| Crystal | Space group | System | Method | Remark | Result | expt. |
|---|---|---|---|---|---|---|
| vacancy-ordered double perovskite Cs2SnCl6 | Fm-3m | pressure: 2 GPa | GW (G₀W₀@PBE) | - | theoretical lowest direct band-gap energy E_dir 4.898 eV | Cs2SnCl6 (cubic vacancy-ordered perovskite, Fm-3m) at ambient pressure: optical gap 4.4 eV (powder, optical absorption) |
| Zn3SeTe2 | C222 | - | Stillinger-Weber (force field) | - | bulk modulus 68 GPa | - |
| cubic Si5Ge3 | P-43m | pressure: 2 GPa | r²SCAN | - | hole effective mass m_h* harmonically averaged over directions 0.181 m_0 | - |
| CrMoN2 | P63/mmc | - | PBE | doubtful | heat of formation -0.43 eV atom⁻¹ | - |
| WMoN2 | P3m1 | +2.25% uniaxial strain along [0001], other dimensions held | PBE | - | N(E) within ~0.2 eV of E_F 0.709 states/eV per atom; total energy per atom referenced to zero strain 11.06 meV atom⁻¹; σ (uniaxial, tension positive) 13.38 GPa | - |
| monoclinic SnSi5Ge6 | Cm | +2.4% axial strain in the [100] direction | PBE | - | volume 23.6 Å^3/atom | - |
| PtFe | P-6m2 | - | PBEsol | doubtful | N(E) within ~0.2 eV of E_F 0.765 states/eV per atom | - |
| cubic MnTe2 | Pa-3 | biaxial ε_∥ = +3%, (110) plane | PBE | - | volume 25.5 Å^3/atom | unstrained MnTe2 (Pa-3): volume 27.89 Å³/atom (diffraction) |